Q: What does DFT-LDA give for tetragonal YSc2InN4 [I-4m2]?
A: The theoretical maximum gap around the Fermi energy is 0.629 eV and the theoretical E_LUMO − E_HOMO is 0.629 eV.

Task: estimate the r2SCAN meta-GGA result for trigonal LaScO3 [P3m1].
Answer: atomic volume 13.9 Å3/atom
As measured, LaScO3 (Pnma) has a volume of 13.31 Å³/atom (diffraction).

Q: What does DFT (PBE) give for tetragonal Al [I4/mmm]?
A: The theoretical density is 2.721 g cm⁻³ and the mean Al–neighbor distance (12 nearest neighbors) is 2.856 angstrom.
As measured, Al (cubic, Fm-3m) has a density of 2.7 g/cm³ (293 K).

Task: estimate the DFT-LDA result for S incorporated on the B sublattice (S_B) in AlB2-type MoB2 (1/16 substitution).
Answer: electronic density of states near the Fermi level (within about 0.4 eV) 0.305 states/eV per atom

Q: What does DFT (PBEsol) give for Au substituting for Cd in Li2CdPb [Fm-3m] (1 in 8) (remark: doubtful)?
A: The substitution energy is -0.22 eV.

Task: estimate the r2SCAN meta-GGA result for monoclinic ordered GaP0.2As0.8 [Cm].
Answer: lattice parameter a 13.19 angstrom, b lattice parameter 3.977 angstrom and c lattice constant 9.735 angstrom

Task: estimate the PBE+D3(BJ) result for a two-dimensional structure of monoclinic VSnSe4 [P2/m] (layer count 2).
Answer: energy of cleavage 0.48 J/m^2

Task: estimate the DFT (PBEsol) result for a neutral vacancy on the O sublattice (V_O) (next to 2 Ir and 1 Rh) in orthorhombic RhIrO4 [Cmmm] (simulation box of 24 atoms).
Answer: mean outward displacement of first-shell atoms from the defect site -0.113 angstrom and largest atomic shift in the host crystal 0.176 angstrom

Task: estimate the HSE06@PBE result for a two-dimensional structure of orthorhombic ordered W0.5Mo0.5Se2 [Pmma] (layer count 2).
Answer: ionisation energy 5.17 eV

Q: What does GLLB-SC give for a two-dimensional structure of monoclinic W2MoS6 [Cm] (1L)?
A: The theoretical band-gap energy is 2.48 eV.

Task: estimate the PBE+D3(BJ) result for a two-dimensional structure of trigonal NbSSe [P-3m1] (layer count 3).
Answer: electronic density of states near the Fermi level (within about 0.2 eV) 0.883 states/eV per atom

Q: What does DFT (PBEsol) give for YLuSc2O6 [R3]?
A: The average electron effective mass is 1.46 m0.

Task: estimate the SCAN result for SbAs4P3 [R3m] (remark: doubtful: it includes the strain energy of another functional's geometry).
Answer: ΔHf 0.13 eV per atom

Task: estimate the DFT (PBEsol) result for the (001) facet of ferruccite (NaBF4) (6.9 Å thick).
Answer: ionisation energy 9.24 eV

Q: What does DFT-LDA give for Ga incorporated on the Pb sublattice (Ga_Pb) in monoclinic Sn2PbSi [P21/m] (1/8 substitution) (remark: doubtful: it includes the strain energy of another functional's geometry)?
A: The substitution energy is -0.36 eV.

Task: estimate the DFT (PBEsol) result for neutral Si on the N site (Si_N) in willemite-II Si3N4 (simulation box of 28 atoms).
Answer: total spin magnetic moment of the cell 1 μ_B and maximum atom-resolved spin moment 0.484 μ_B

Task: estimate the r2SCAN meta-GGA result for monoclinic In4GaB3Al2Sb10 [C2] (remark: doubtful: the gap is so narrow that the bands may be inverted).
Answer: average electron effective mass 0.04 m0

Task: estimate the r2SCAN meta-GGA result for the (100) tetragonal Lu2Pd2In surface [P4/mbm] (11.4 Å thick).
Answer: mean nearest-neighbor separation 2.821 angstrom, distance between the top and bottom atomic planes of the slab 9.852 angstrom and separation of the closest pair of atoms 2.745 angstrom

Task: estimate the PBE+D3(BJ) result for orthorhombic ordered Cd0.25Zn0.75Se0.125S0.625Te0.25 [Cmm2].
Answer: average electron effective mass 0.12 m0

Task: estimate the PBE0@PBE result for monoclinic CdSnO3 [C2/m].
Answer: theoretical maximum gap around the Fermi energy 2.759 eV and theoretical E_LUMO − E_HOMO 2.759 eV
As measured, CdSnO3 (perovskite) has a band gap of 3.0 eV.

Q: What does DFT (PBE) give for the (10-10) surface of TiMoN2 [P-3m1] (4.9 Å film)?
A: The electronic density of states near the Fermi level (within about 0.2 eV) is 0.531 states/eV per atom.

Task: estimate the DFT (PBEsol) result for FeCu [P4/mmm].
Answer: atomic volume 11.3 Å3/atom

Task: estimate the DFT (PBE) result for the (010) orthorhombic ordered Zr0.25Hf0.75O2 surface [Cmmm] (6.9 Å thick).
Answer: mean nearest-neighbor separation 2.003 angstrom, distance between the top and bottom atomic planes of the slab 6.408 angstrom and separation of the closest pair of atoms 1.919 angstrom

Q: What does DFT (PBE) give for the (111) alpha-Fe surface (4.9 Å thick)?
A: The net magnetic moment μ is 2.55 Bohr magnetons per atom.

Task: estimate the DFT (PBEsol) result for Bi incorporated on the Te sublattice (Bi_Te) in cubic ordered BeTe0.75Se0.25 [P-43m] (1/12 substitution).
Answer: substitution energy 2.32 eV

Task: estimate the r2SCAN meta-GGA result for Cl incorporated on the S sublattice (Cl_S) (next to 3 Mg and 1 Zn) in rhombohedral ordered Mg0.5Cd0.25Zn0.25S [R3m] (1/16 substitution).
Answer: lattice parameter a 3.994 angstrom, c lattice constant 39.51 angstrom, avg. dopant–NN distance (4 neighbors) 2.766 angstrom and lattice volume change on a per-atom basis 1.110 %

Q: What does PET-OMat-S (machine-learned potential) give for monoclinic YScAl3N5 [Cm]?
A: The GH is 116.9 GPa, the modulus of elasticity (Hill average) is 289.0 GPa, the highest Gamma-point phonon wavenumber of the calculated cell is 708.0 cm-1 and the excess enthalpy over a mechanical mixture of C2/m YSc4N5 and C2/m YAl4N5 is 44.77 meV per atom.

Q: What does DFT (PBE) give for monoclinic ordered Cs0.5Rb0.5TlBi2O4 [C2]?
A: The theoretical density is 6.681 g cm⁻³, the mean nearest-neighbor separation is 2.293 angstrom, the lattice parameter a is 9.637 angstrom, the c lattice constant is 7.899 angstrom, the angle between the a and c axes of the conventional cell is 95.15 degrees and the mean Rb–neighbor distance (4 nearest neighbors) is 2.876 angstrom.

Task: estimate the r2SCAN meta-GGA result for TaNSe [P4/nmm].
Answer: electronic density of states near the Fermi level (within about 0.4 eV) 0.075 states/eV per atom, GH 66.09 GPa, modulus of elasticity (Hill average) 177.6 GPa, stiffness matrix element C11 290.3 GPa, stiffness matrix element C12 194.4 GPa and stiffness matrix element C13 134.5 GPa

Q: What does DFT (PBE) give for tetragonal NaNbO3 [P4/mbm]?
A: The atomic volume is 12.1 Å3/atom.
Experimentally, NaNbO3 (Pbcm) has a volume of 11.92 Å³/atom (diffraction).

Task: estimate the MACE-MPA-0+D3(BJ) (machine-learned potential) result for neutral La on the Bi site (La_Bi) in a sheet of LaBiI6 (supercell size: 32 atoms, reference: pure elements).
Answer: formation energy -4.10 eV

Task: estimate the r2SCAN meta-GGA result for a neutral vacancy on the Hf sublattice (V_Hf) in a sheet of ordered Hf0.5Zr0.5Se2 (supercell size: 24 atoms, reference: pure elements).
Answer: formation energy 7.55 eV